First-principles data

| Crystal | Space group | Case | Theory | Calculated lowest direct band-gap energy E_dir [eV] | measured |
|---|---|---|---|---|---|
| cubic spinel germanium(IV) nitride | - | - | PBE0@PBE | 4.204 | - |
| magnesium peroxide (MgO₂) | R-3m | shear strain of +5.4% between the [1-100] and [0001] directions | GW (G0W0@LDA) | 5.169 | MgO2 (Pa-3): optical gap = 4.41 eV (nanostructure, UV-Vis absorption) |
| AlGa₂As₃ | I-4m2 | (001) in-plane biaxial strain of +2% | HSE06@PBE | 0.992 | - |
| SnCdO₂ | P4/nmm | P = 3 GPa | HSE06@PBE | 1.760 | - |
| indium(III) nitride (InN) | F-43m | - | B3LYP | 0.674 | band gap = 0.61 eV (zincblende, direct) |
| Ga5AlN6 | P31m | - | DFT-PBEsol | 2.045 | - |
| ordered ZrSi₀.₅Ge₀.₅O₄ | Pmmm | (010) in-plane biaxial strain of -1% | HSE06@PBE | 3.470 | - |
| Al3As2Sb | P3m1 | - | DFT (LDA) | 0.756 | - |
| Sr2TiPbO6 | P4/mmm | - | RPBE | 0.834 | - |
| alpha-LiH₂N | - | P = 4 GPa | HSE06@PBE | 5.502 | - |
| ZrHfO4 | P-4m2 | +2% biaxial strain in the (001) plane | HSE06@PBE | 5.980 | - |
| AlBN₂ | P3m1 | (0001) in-plane biaxial strain of -1.2% | GW (G0W0@PBE) | 6.761 | - |
| KO₄Cl | F-43m | P = 1.5 GPa | DFT-PBEsol | 5.429 | KO4Cl (Pnma) at ambient pressure: band gap = 6.0 eV (approximate value) |
| PbCdS2 | P3m1 | at 4.5 GPa | GLLB-SC | 2.879 | - |
| Sb₂SSe₂ | P3m1 | P = 3 GPa | B3PW91 | 0.822 | Sb2SSe2 (alloy, Pnma): band gap = 1.25 eV (nanostructure, optical absorption) |
| GeSn₂N₄ | I-42d | - | PBE0@PBE | 2.044 | - |
| AgLi₅Cl₆ | C2/m | (010) in-plane biaxial strain of +2% | HSE06@PBE | 5.309 | - |
| PtSnS₄ | C2/m | - | HSE06@PBE | 1.977 | - |
| ordered In₀.₇₅Ga₀.₂₅P | R3m | - | DFT-PBEsol | 0.489 | In0.75Ga0.25P (P63mc): band gap = 1.6 eV (nanostructure, 10 K, photoluminescence assigned to band-to-band emission) |
| Sc₂CS | P3m1 | (0001) in-plane biaxial strain of -2.25% | DFT (LDA) | 1.075 | - |
| ordered Ta₀.₅Nb₀.₅N | Imm2 | (001) in-plane biaxial strain of +3% | GW (G0W0@PBE) | 0.737 | - |
| ordered Ga₀.₅Al₀.₅N | P3m1 | (0001) in-plane biaxial strain of +0.8% | GLLB-SC | 4.143 | - |
| Al₂LuLaO₆ | I-42m | under biaxial strain of +3% in the (001) plane, other dimensions fixed | mBJ | 4.625 | - |
| ordered Hf₀.₂₅Ti₀.₂₅Zr₀.₅O₂ | P-42m | -1.5% [001] uniaxial strain | GW (G0W0@PBE) | 5.185 | - |